Computed values

When the (110) surface plane of ZnGa4Al5 (P2/m) (8.1 Å thick film) is calculated with DFT-PBEsol, the average nearest-neighbor distance is 2.800 angstrom, the distance between the top and bottom atomic planes of the slab is 6.507 angstrom and the minimum distance between any two atoms is 2.697 angstrom.
We ran HSE12 on a neutral Pt vacancy defect (VPt) in Ir3Pt (P4/mmm) (48 atoms/cell) and found that its DOS near E_F (about ±0.4 eV) is 0.714 states/eV per atom.
When V2Pt (I4/mmm) is calculated with GAM, the DOS near E_F (about ±0.2 eV) is 1.209 states/eV per atom and the average v_F is 2.704 10⁵ m/s.
When ordered Sc2In0.5Ga0.5 (Amm2) is calculated with DFT-HSE06, the DOS near E_F (about ±0.4 eV) is 0.919 states/eV per atom.
We ran DFT-r2SCAN on the (010) surface plane of TiMo (Pmmn) (14.1 Å thick film) and found that its vacuum work function is 3.44 eV.
When the (010) surface plane of IrF4 (Fdd2) (14.3 Å thick film) is calculated with DFT-HSE06, the average nearest-neighbor distance is 1.876 angstrom, the distance between the top and bottom atomic planes of the slab is 15.98 angstrom and the minimum distance between any two atoms is 1.819 angstrom.
We ran DFT-PBEsol on an Y dopant on a Mo site (YMo) in β-MoGe2 (1 out of 9) and found that its substitution energy E_sub is 0.51 eV.
We ran DFT-r2SCAN on a slab model of the (10-10) surface of WCr2 (~8 Å thick, outermost Cr replaced by V) and found that its DOS near E_F (about ±0.2 eV) is 1.083 states/eV per atom.
When a Ga dopant on a Si site (GaSi) (next to 3 Mo and 3 Ti) in Ti5MoC4Si2 (P3m1) (1 out of 8) is calculated with DFT-r2SCAN, the unit-cell parameter a is 3.066 angstrom, the lattice constant c is 17.64 angstrom, the mean dopant-site bond length (CN = 6) is 2.698 angstrom and the per-atom volume change ΔV/V_0 is 0.372 %.
We ran DFT-PBEsol on the (110) surface of CrPt5 (P4/mmm) (7.7 Å film) (remark: doubtful) and found that its DOS near E_F (about ±0.2 eV) is 1.254 states/eV per atom, its spin polarization P close to the Fermi level is -1.38 % and its max. atomic spin moment m_s is 2.717 μB.
We ran MACE-MPA-0 (machine-learned potential) on the (001) surface of BaSr2Pd (Cmcm) (15.5 Å film) and found that its E_surf is 0.24 J m-2.
We ran DFT-HSE06 on α-NiMoO4 and found that its calculated largest E_g near the Fermi energy is 3.966 eV, its calculated HOMO-LUMO gap is 3.966 eV and its max. atomic spin moment m_s is 1.733 μB. Experimentally, NiMoO4 (C2/m) has a band gap of 2.2 eV and an ordered moment of 1.62 μB (for Ni, 1.5 K, neutron powder diffraction).
We ran optB88-vdW on Cd3S2O (Cc) and found that its calculated E_g is 0.52 eV.
When Al2AsSb (Cm) is calculated with PBEsol+D3(BJ), the DOS near E_F (about ±0.4 eV) is 0.323 states/eV per atom.
When the (010) surface plane of Ti2Nb3N5 (C2/m) (8.6 Å thick film) is calculated with DFT-PBEsol, the vacuum work function is 2.97 eV.
When ordered AgAl0.25In0.75Se2 (C2) is calculated with DFT-HSE06, the ρ_calc is 5.445 g/cm3, the average nearest-neighbor distance is 2.553 angstrom, the unit-cell parameter a is 8.666 angstrom, the lattice parameter b is 11.65 angstrom, the lattice constant c is 8.669 angstrom and the conventional unit cell angle β is 89.99 °.
We ran SevenNet-0 (machine-learned potential) on the (010) surface plane of Y3RhPd2InSn2 (Amm2) (6.6 Å thick film) and found that its E_surf is 0.99 J m-2.
When a 2D form of Sn2O3 is calculated with MS-PBEl, the ionization potential is 5.42 eV.
When a Sb dopant on a Sn site (SbSn) (site 1 of 6) in ordered Sn0.6Ge0.4 (C2) (1 out of 18) is calculated with DFT-PBEsol, the DOS near E_F (about ±0.4 eV) is 0.170 states/eV per atom.
We ran DFT-HSE06 on the (101) surface plane of FeCo5 (P4/mmm) (14.3 Å thick film) (remark: doubtful: the run may have ended in a false, metastable or unconverged electronic or spin state) and found that its vacuum work function is 4.21 eV.
When the (110) surface plane of Mn2Ag2AlS6 (C2/m) (9.7 Å thick film) is calculated with DFT-HSE06, the ionization potential is 6.06 eV.
We ran HISS on Y3Ge2 (P4/mbm) and found that its calculated E_g is 0.00 eV.
We ran r2SCAN+SOC on neutral antisite Ti on the Hf sublattice (TiHf) in ordered Hf0.5Ti0.5N (P6_3/mmc) (32 atoms/cell) and found that its DOS near E_F (about ±0.4 eV) is 0.179 states/eV per atom.
We ran DFT-PBEsol on the (110) surface plane of Nb2Rh2InSb (I-42d) (6.5 Å thick film) and found that its calculated E_g is 0.00 eV.
When a neutral Ta vacancy in TaZnAl2 (P4/mmm) (32-atom cell) is calculated with r2SCAN+SOC, the DOS near E_F (about ±0.4 eV) is 0.286 states/eV per atom.
We ran DFT-HSE06 on the (110) surface plane of SrSc4Ni5 (P4/mmm) (4.5 Å thick film) (remark: doubtful: it includes the strain energy of another functional's geometry) and found that its E_surf is 1.02 J m-2.
When the (11-20) surface plane of YInSn (P3m1) (6.9 Å thick film) is calculated with vdW-DF-cx, the DOS near E_F (about ±0.2 eV) is 0.713 states/eV per atom.
We ran DFT-r2SCAN on neutral antisite Pt on the Nb sublattice (PtNb) in Nb2Pt9Au (P4/mmm) (24 atoms/cell) and found that its DOS near E_F (about ±0.4 eV) is 0.816 states/eV per atom.
We ran DFT-r2SCAN on HfCoSn (P-62c) and found that its DOS near E_F (about ±0.4 eV) is 0.396 states/eV per atom.
When CaCdOS (Pmm2) is calculated with DFT-HSE06 (remark: doubtful: the cell and its end members may not have kept one structure), the energy relative to the composition-weighted average of Ca2OS and Cd2OS in their Pmmn forms is -15.21 meV/atom.
We ran MS0 on a Sr dopant on a Mg site (SrMg) in huanzalaite (MgWO4) (with 12.5% strontium) and found that its calculated largest E_g near the Fermi energy is 3.741 eV and its calculated HOMO-LUMO gap is 3.741 eV. Measurements on undoped MgWO4 (wolframite, P2/c) find a band gap of 4.06 eV (direct, optical absorption).
When Sr2MnWO6 (P2_1/c) is calculated with DFT-r2SCAN (remark: not the ground state), the unit-cell parameter a is 5.668 angstrom, the lattice parameter b is 5.676 angstrom and the lattice constant c is 9.797 angstrom. Measurements on it find a = 5.676 Å (powder, 295 K, X-ray diffraction, on the paper's own axes).